Calculated properties

Calculations on delta′-dititanium nitride (ε_biax = +3% in the (001) plane) with DFT-LDA yield a volume per atom of 12.5 A^3/atom. As measured, unstrained Ti2N (I41/amd) has a volume of 12.58 Å³/atom (diffraction).

With DFT (PBE), we obtain for MgCuO2 [Pmn21] an average DOS within approximately ±0.2 eV of the Fermi level of 0.908 states/eV per atom and a maximum atom-resolved spin moment of 0.001 μB.

With DFT (PBE), we obtain for AgIn2 [R3m] (under uniaxial strain of -1.5% in the [11-20] direction) (remark: doubtful) a strain energy per atom of 0.012 meV/atom.

With DFT (PBE), we obtain for fcc palladium a volume per atom of 15.2 A^3/atom. In experiments on Pd (Fm-3m), the volume is 14.75 Å³/atom (diffraction).

With DFT (PBEsol), we obtain for Sn2Zr2SSe7 [P3m1] (remark: doubtful: the gap is so narrow that the bands may be inverted) an effective mass of electrons of 0.40 m₀.

With r²SCAN+SOC, we obtain for In4P2AsSb [R3m] (remark: without LO-TO splitting) a highest Γ-point phonon frequency of 318 1/cm.

With PBE+D3(BJ), we obtain for ScNbCl8 [P2] (remark: without LO-TO splitting) a highest Γ-point phonon frequency of 411 1/cm.

With DFT (PBEsol), we obtain for RuFe4 [Fmmm] (+3.6% shear strain between [001] and [100]) a ⟨d_NN⟩ of 2.380 Å, a minimum distance from Fe to its nearest neighbors of 2.353 Å and a first-shell Fe bond distance (max.) of 2.950 Å.

Calculations on CuPt-ordered In0.5Ga0.5Sb with DFT (PBEsol) yield a volume per atom of 31.6 A^3/atom.

With DFT (PBEsol), we obtain for PtPdSi [F-43m] a lowest zone-center optical phonon frequency (negative if imaginary) of 182.6 1/cm.

Calculations on ordered Sn0.125Si0.875 [P-43m] (under uniaxial strain of +0.5% in the [110] direction) with PET-OMat-S (machine-learned potential) yield a lowest zone-center optical phonon frequency (negative if imaginary) of 98.30 1/cm.

Calculations on ordered SnS0.25Se0.75 [Pmm2] with r2SCAN meta-GGA yield a calculated band gap E_g of 0.00 eV. In experiments on SnS0.25Se0.75 (alloy, Pnma), the band gap is 0.94 eV (300 K).

With DFT (PBEsol), we obtain for ThGa2 [I4_1/amd] (ε_biax = +0.8% in the (001) plane) a volume per atom of 21.8 A^3/atom. Measurements on unstrained ThGa2 (I41/amd) find a volume of 22.10 Å³/atom (diffraction).

Calculations on Pt3PdSi4 [Pmc21] (-1.5% uniaxial strain along [100], other dimensions held) with DFT (PBEsol) yield an average DOS within approximately ±0.4 eV of the Fermi level of 0.250 states/eV per atom, a strain energy per atom of 2.698 meV/atom and an applied uniaxial stress (σ > 0 for tension) of -3.989 GPa.

Calculations on Co4NiSi10 [C2/m] with DFT (PBE) yield an average DOS within approximately ±0.4 eV of the Fermi level of 0.290 states/eV per atom.

Calculations on ordered W0.5Mo0.5O2 [P-6m2] with DFT (PBEsol) yield an effective mass of electrons of 0.64 m₀.

With rev-vdW-DF2, we obtain for Sn2Ge2SSe3 [Pm] a volume per atom of 24.8 A^3/atom.

Calculations on CuZnS2 [P3m1] (+3% biaxial strain in (0001), no Poisson relaxation) with DFT (PBEsol) yield an average DOS within approximately ±0.2 eV of the Fermi level of 0.507 states/eV per atom, a Fermi-surface average of v_F of 3.689 10⁵ m/s, a strain energy per atom of 18.26 meV/atom and a mean in-plane stress (negative in compression) of 5.071 GPa.

Calculations on marcasite-type FeP2 [Pnnm] with DFT (PBEsol) yield an effective mass of electrons of 1.17 m₀.

Calculations on CdTaVO6 [P-1] with DFT (PBEsol) yield a volume per atom of 12.5 A^3/atom.

Calculations on TaNbN2 [Pmma] (+0.5% uniaxial strain along [010]) with vdW-DF yield an average DOS within approximately ±0.2 eV of the Fermi level of 0.181 states/eV per atom.

With DFT (PBEsol), we obtain for fcc cesium an average DOS within approximately ±0.2 eV of the Fermi level of 1.248 states/eV per atom, a Fermi-surface average of v_F of 5.400 10⁵ m/s, a modulus of rigidity (Hill average) of 0.81 GPa, a modulus of elasticity (Hill average) of 2.15 GPa, a C11 of 2.44 GPa and a C12 of 1.88 GPa. As measured, Cs (bcc, Im-3m) has a shear modulus of 0.65 GPa and a Young's modulus of 1.75 GPa.

Calculations on TiTaRu2 [P4/mmm] (ε_biax = -0.5% in the (001) plane) with DFT (PBE) (remark: doubtful: the average over energy may be far from the value at the Fermi level itself, and can even change the other way) yield an average DOS within approximately ±0.2 eV of the Fermi level of 0.787 states/eV per atom.

Calculations on hexagonal Co2Ge [P63/mmc] (at 4.5 GPa) with DFT (PBEsol) yield a volume per atom of 10.8 A^3/atom.